First-principles data

Task: estimate the HSE06@PBE result for Y3TlZnP4 (P-43m) (at 3 GPa).
Answer: calculated band gap 1.18 eV

Q: What does GW (G0W0@PBE) give for RuAsP (Pmn2₁, No. 31) (-1.5% uniaxial strain along [001])?
A: The calculated band gap is 0.86 eV.
In the lab, unstrained RuAsP (phase not stated) shows a band gap of 0.8 eV.

Q: What does HSE06@PBE give for HfGeO4 (Cmmm) (+0.75% uniaxial strain along [010])?
A: The calculated band gap is 3.22 eV.

Q: What does PBEsol0 give for HfSeS (P3̄m1, No. 164) (+3% biaxial strain in the (0001) plane, other dimensions held)?
A: The calculated band gap is 1.91 eV.

Q: What does r²SCAN give for SnSi2GeO8 (P1)?
A: The calculated band gap is 3.92 eV.

Task: estimate the GGA-PBEsol result for Ga5P2As3 (Imm2) (+2% uniaxial strain along [010]).
Answer: calculated band gap 0.80 eV
Experiment gives unstrained GaAs0.6P0.4 (alloy, F-43m) a band gap of 1.91 eV (300 K).

Task: estimate the GGA-PBEsol result for TiWO₄ (Cmmm, No. 65).
Answer: calculated band gap 0.00 eV

Q: What does HSE06@PBE give for Ge₂N₂O (Cmc2₁, No. 36)?
A: The calculated band gap is 4.00 eV.

Q: What does revPBE give for HfZrNb4N6 (C2/m)?
A: The calculated band gap is 0.00 eV.

Task: estimate the r²SCAN result for NaK₂Cl₃ (I4/mmm, No. 139) (-3% biaxial strain in the (001) plane, other dimensions held).
Answer: calculated band gap 5.77 eV

Q: What does HSE06@PBE give for α-quartz SiO₂ (P3₂21, No. 154) (-2.4% uniaxial strain along [0001])?
A: The calculated band gap is 7.56 eV.
In the lab, unstrained SiO2 (quartz, P3121) shows a band gap of 9.0 eV (approximate).

Task: estimate the HSE06@PBE result for In₄ZnMgO₈ (F4̄3m, No. 216).
Answer: calculated band gap 2.93 eV